Ga$_{2}$BP$_{3}$ (Cc, #9) by LDA -> cell volume per atom 16.4 Å^3/atom
SrBa$_{2}$Si$_{6}$N$_{2}$O$_{12}$ (P3, #143) by GGA-PBEsol -> cell volume per atom 13.3 Å^3/atom
ilmenite-type cadmium metastannate by GGA-PBEsol -> cell volume per atom 13.1 Å^3/atom
ordered Cs$_{0.5}$Rb$_{0.5}$O (Imm2, #44) by GGA-PBEsol -> cell volume per atom 23.5 Å^3/atom
TiSi4C5 (R3m) by PET-OMat-S+D3(BJ) (machine-learned potential) -> cell volume per atom 10.8 Å^3/atom
InNaTe$_{2}$ (I4/mcm, #140) by PET-OMat-S (machine-learned potential) -> cell volume per atom 32.3 Å^3/atom; vs experimental value: volume 31.53 Å³/atom (diffraction)
ordered GaP$_{0.25}$As$_{0.5}$Sb$_{0.25}$ (Pmm2, #25) by GFN1-xTB (tight binding) -> cell volume per atom 24.7 Å^3/atom
GeSi3 (R3m) by GGA-PBEsol -> cell volume per atom 20.8 Å^3/atom
palladium (Pd) by GGA-PBE -> cell volume per atom 15.4 Å^3/atom; vs experimental value: volume 14.71 Å³/atom (diffraction)
ordered Sc$_{0.25}$In$_{0.5}$Al$_{0.25}$N (Pmmm, #47) by GGA-PBEsol -> cell volume per atom 11.5 Å^3/atom
Al$_{5}$Pt$_{2}$NiCoRu (Amm2, #38) by GGA-PBE -> cell volume per atom 13.4 Å^3/atom
Nb$_{2}$CuKO$_{6}$ (R32, #155) by r²SCAN -> cell volume per atom 11.9 Å^3/atom
orthorhombic tridymite (silica) (C222$_{1}$, #20) by SevenNet-0 (machine-learned potential) -> cell volume per atom 15.7 Å^3/atom; vs experimental value: volume 15.08 Å³/atom (diffraction)
HfTiO4 (C2/m) by GGA-PBEsol -> cell volume per atom 12.5 Å^3/atom
Hg$_{7}$Rb$_{2}$ (P$\bar{3}$m1, #164) by MACE-MPA-0 (machine-learned potential) -> cell volume per atom 34.4 Å^3/atom
ordered Cs$_{0.5}$Rb$_{0.5}$Br (P4/mmm, #123) by GGA-PBE -> cell volume per atom 39.6 Å^3/atom
Sb2Se3 (Pnma) by PBEsol+D3 -> cell volume per atom 26.2 Å^3/atom; vs experimental value: volume 27.09 Å³/atom (diffraction)
zinc metastannate (ZnSnO$_{3}$) (C2/m, #12) by SevenNet-0+D3(BJ) (machine-learned potential) -> cell volume per atom 12.9 Å^3/atom
ordered MgAl$_{0.5}$In$_{0.5}$ (P2/m, #10) by LDA -> cell volume per atom 20.5 Å^3/atom
Pb$_{8}$PtNiRh$_{2}$ (P422, #89) by LDA -> cell volume per atom 21.3 Å^3/atom
Ni3Ti-type Pd$_{3}$Ti by GGA-PBE -> cell volume per atom 15.1 Å^3/atom; vs experimental value: Pd3Ti (Pm-3m): volume 13.94 Å³/atom (diffraction)
dhcp aluminum by r²SCAN -> cell volume per atom 15.9 Å^3/atom; vs experimental value: Al (Fm-3m): volume 16.60 Å³/atom (diffraction)
HfSTe (P3m1, #156) by PBE+D3(BJ) -> cell volume per atom 25.1 Å^3/atom
ordered Sc$_{0.5}$In$_{0.5}$N (P4/mmm, #123) by PW91 -> cell volume per atom 12.2 Å^3/atom
Ni$_{2}$SrAs$_{2}$ (I4/mmm, #139) by MACE-MPA-0 (machine-learned potential) -> cell volume per atom 17.9 Å^3/atom
Li$_{12}$HgAg$_{3}$ (Pm$\bar{3}$m, #221) by SevenNet-l3i5 (machine-learned potential) -> cell volume per atom 17.2 Å^3/atom
CrTiHf$_{4}$C$_{2}$N$_{4}$ (Amm2, #38) by PET-OMat-S (machine-learned potential) -> cell volume per atom 11.3 Å^3/atom
ordered Cd$_{0.5}$Hg$_{0.5}$Se$_{0.5}$Te$_{0.5}$ (P3m1, #156) by PET-MAD-S 1.6 (machine-learned potential) -> cell volume per atom 32.3 Å^3/atom
ThCr2Si2-type Ni$_{2}$BaAs$_{2}$ by GGA-PBEsol -> cell volume per atom 19.3 Å^3/atom
GaAlS3 (R3c) by r2SCAN+D4 -> cell volume per atom 17.5 Å^3/atom
CuPt-ordered In$_{0.5}$Ga$_{0.5}$Sb (R3m, #160) by r²SCAN -> cell volume per atom 32.0 Å^3/atom
rock-salt LaSe (Fm-3m) by MACE-MPA-0 (machine-learned potential) -> cell volume per atom 28.4 Å^3/atom; vs experimental value: volume 27.60 Å³/atom (diffraction)